compound & space group & case & theory & remark & result & measured \\
\hline
HfCoNi2Si4 & Pm & - & PET-OMat-S (machine-learned potential) & - & formation energy per atom -0.43 eV/atom & - \\
tetragonal HfZrO4 & P-4m2 & -3% (100) biaxial strain & r2SCAN & - & V/N 10.8 Å3/atom & - \\
rhombohedral Ga7P5As2 & R3m & - & PBE & - & lattice constant a 3.940 Å; unit cell dimension c 67.56 Å; ρ_calc 4.347 g/cc; mean nearest-neighbour distance 2.395 Å; shortest center-to-vertex distance in the P coordination polyhedron 2.381 Å; longest P bond length in the first coordination shell 2.404 Å & - \\
BiIn2SbTe6 & - & 2D sheet, uniaxial Δa/a0 = +2% at fixed transverse dimensions, with a the shortest lattice vector & HSEsol & doubtful: the step to a band edge, which was taken from another method's bands, may not hold here & ionization potential (IP) 5.58 eV & - \\
tetragonal MgZrOs2C4 & P4mm & +1% (110) biaxial strain & CHGNet 0.3.0 (machine-learned potential) & - & V/N 12.3 Å3/atom & - \\
triclinic Te2Se7 & P1 & under an applied pressure of 1 GPa & PBEsol & - & longest Se bond length in the first coordination shell 2.659 Å; volumetric change -3.240 % & - \\
orthorhombic Al3AsSb2 & Imm2 & +2.4% (001) biaxial strain, out-of-plane dimension fixed & HSE06@PBE & - & calculated band gap 1.64 eV & - \\
La2CoMnO6 & Fm-3m & - & AM05 & - & total magnetic moment per atom 0.41 Bohr magnetons per atom & La2CoMnO6 (P21/c): saturation moment per atom 0.568 μB (powder, 5 K, vibrating-sample magnetometry at 5 T) \\
WSeTe & - & 2D sheet, uniaxial strain of +2% in the sheet plane, transverse to the shortest primitive vector & Stillinger-Weber (force field) & - & elastic strain energy 4.264 meV per atom; uniaxial stress as force per unit width (positive for tension) 2.010 N/m & - \\
tetragonal Al3In & I4/mmm & +1% (001) biaxial strain & PBEsol & doubtful: the k-mesh, or the interpolation on it, may be too coarse & elastic strain energy 0.786 meV per atom; average in-plane stress (tensile positive) 0.356 GPa & - \\
Sn2Al & I4/mmm & - & PET-OMat-S (machine-learned potential) & - & single-crystal elastic constant C11 40.94 GPa; single-crystal elastic constant C12 27.64 GPa; single-crystal elastic constant C13 12.46 GPa; single-crystal elastic constant C33 23.86 GPa; single-crystal elastic constant C44 -7.47 GPa & - \\
tetragonal W4Ti3 & I4mm & - & MACE-MPA-0 (machine-learned potential) & - & formation energy per atom 0.22 eV/atom & - \\
SnSi2O6 & C2 & -1.5% biaxial strain in the (001) plane & HSE06@PBE & - & calculated band gap 5.23 eV & - \\
rhombohedral GeS & R3m & - & LDA & without LO-TO splitting & top zone-centre optical mode 187 cm-1 & - \\
tetragonal Sr3Zr2HfO9 & P4/mmm & - & mBJ & - & conduction-band effective mass 0.62 mₑ & - \\
monoclinic SnPbBr4 & P2/m & applied [010]–[001] shear of +1.8% & rev-vdW-DF2 & - & conduction-band effective mass 0.39 mₑ & - \\
orthorhombic GaAl3P2As2 & Pmm2 & - & SevenNet-l3i5 (machine-learned potential) & - & V/N 22.0 Å3/atom & - \\
hexagonal Gd2O3 & P-3m1 & uniaxial [11-20] strain of -1% & PBEsol & - & total magnetic moment per atom 2.80 Bohr magnetons per atom & - \\
orthorhombic Pb2BiNbO6 & Pmm2 & - & rev-vdW-DF2 & - & formation energy per atom -1.81 eV/atom & - \\
orthorhombic CoO & Cmc2_1 & - & PBEsol & - & largest on-site spin moment 1.946 μB & CoO (Fm-3m): ordered moment 3.98 μB (for Co) \\
orthorhombic EuAl2S4 & Cccm & - & PBE+U & - & largest on-site spin moment 6.740 μB & - \\
cubic AgI & Fm-3m & - & PET-OMAD-S (machine-learned potential) & - & V/N 26.8 Å3/atom & AgI (P6mm): volume 34.45 Å³/atom (diffraction) \\
cubic NdLaCrGa6 & F-43m & - & PET-OMat-S (machine-learned potential) & - & lowest q = 0 optical phonon frequency ν_opt (minus sign if imaginary) 70.88 cm-1 & - \\
TaNbP2 & Pc & - & PBEsol & - & lattice constant a 4.688 Å; unit-cell edge length b 4.688 Å; unit cell dimension c 6.111 Å; ρ_calc 8.990 g/cc; mean nearest-neighbour distance 2.513 Å; β (conventional cell) 112.6 ° & - \\